Computed values

DFT (PBEsol) gives a sheet of Hf2SSe2Te a calculated band gap of 0.00 eV.

GLLB-SC gives MgCdF₄ (space group Cmmm) a calculated band gap of 7.75 eV.

RPBE predicts that CdHgTe₂ (space group P4̄m2) has a calculated band gap of 0.00 eV.

WC predicts that Zr₄Si₅Ge₃ (space group Cm) has a calculated band gap of 0.00 eV.

DFT (PBE) gives W₂MoSiGe₅ (0 0 1) (space group C2) (13.5-Å-thick slab) a calculated band gap of 0.00 eV.

HSE06@PBE gives GaAl₃N₄ (0 1 0) (space group Cm) (4.7-Å-thick slab) a calculated band gap of 2.97 eV. In experiments on Al0.75Ga0.25N (alloy, wurtzite, P63mc), the band gap is 5.25 eV (film, 300 K, deep-UV photoluminescence).

HSE06 hybrid DFT gives Mg2SSe (space group R3m) a calculated band gap of 3.58 eV.

HSE06@PBE gives SiO₂ (0 1 0) (space group Cc) (4.3-Å-thick slab) a calculated band gap of 7.41 eV. In the lab, bulk SiO2 (phase not stated) shows a band gap of 9.0 eV (indirect).

DFT-LDA predicts that CuIn₄ (1 1 0) (space group Ccce) (5.4-Å-thick slab) has a calculated band gap of 0.00 eV.

DFT (PBE) predicts that zinc-blende AlAs (1 1 0) (space group F4̄3m) (12.2-Å-thick slab) has a calculated band gap of 1.05 eV. When bulk AlAs (zinc blende, F-43m) is measured, the band gap is 2.2 eV (300 K).

HSE06@PBE predicts that LiNbO3-type LiTaO₃ has a calculated band gap of 5.64 eV. When LiTaO3 (R3c) is measured, the band gap is 4.7 eV.

HSE06@PBE predicts that rutile GeO₂ (1 1 0) (space group P4₂/mnm) (12.7-Å-thick slab) has a calculated band gap of 2.95 eV. When bulk GeO2 (rutile, P42/mnm) is measured, the band gap is 4.68 eV.